Computed values

Compound & Space group & Theory & Remark & ΔHf [eV atom⁻¹] & measured \\
\hline
LaZnSi & I4_1md & r2SCAN+D3(BJ)-ATM+SOC & - & -0.71 & - \\
Y2Sc3N5 & R3m & PBEsol & - & -1.60 & - \\
Fe4TiSi3 & P4/mmm & r2SCAN & - & -0.42 & - \\
Y4Se5S & P-1 & HSE06 & doubtful: it includes the strain energy of another functional's geometry & -2.16 & - \\
W2Mo2S7Se & P3m1 & HSE06+D3(BJ) & - & -1.00 & - \\
Cu3Pt & I4/mmm & r2SCAN & - & -0.14 & Cu3Pt (Pm-3m): formation enthalpy -43.19 kJ/mol (powder, direct synthesis calorimetry) \\
Mg2Ni3Si & R-3m & LDA & - & -0.52 & - \\
spinel CaIn2S4 & - & SOGGA & doubtful: it includes the strain energy of another functional's geometry & -0.95 & - \\
HgBe2S2Te & P3m1 & PET-MAD-S 1.6 (machine-learned potential) & - & -0.58 & - \\
YRuGa & P-6m2 & RPA@r2SCAN & - & -0.50 & - \\
LaSc2Ga3 & P4/mmm & r2SCAN+D3(BJ)-ATM & - & -0.66 & - \\
Nb2CN & Amm2 & SOGGA & - & -0.77 & - \\
Ti2TaMoNb2C6 & C2 & r2SCAN+SOC & - & -0.74 & - \\
Cs2AuI & R-3m & r2SCAN & - & -1.10 & - \\
CsAgC2 & P4_2/mmc & vdW-DF2 & - & -0.01 & - \\
Mg2Sc2Ni & I4/mmm & rSCAN & doubtful: it includes the strain energy of another functional's geometry & -0.24 & - \\
HfVB2 & Amm2 & optB88-vdW & - & -0.70 & - \\
La2HfZrN2O4 & C2 & rev-vdW-DF2 & doubtful: it includes the strain energy of another functional's geometry & -3.05 & - \\
Cu2CdSiSTe3 & Cm & r2SCAN & - & -0.31 & - \\
Y2SnS4 & C2/m & LDA & - & -1.71 & - \\
Sn2OH2 & C2/m & mBEEF & doubtful: it includes the strain energy of another functional's geometry & -0.25 & - \\
ScCuOS & P4/nmm & PBEsol & - & -1.97 & - \\
Ba2ScSnO6 & Fm-3m & SevenNet-l3i5 (machine-learned potential) & - & -2.54 & - \\
MgPt5 & Cmmm & HSE06 & - & -0.49 & - \\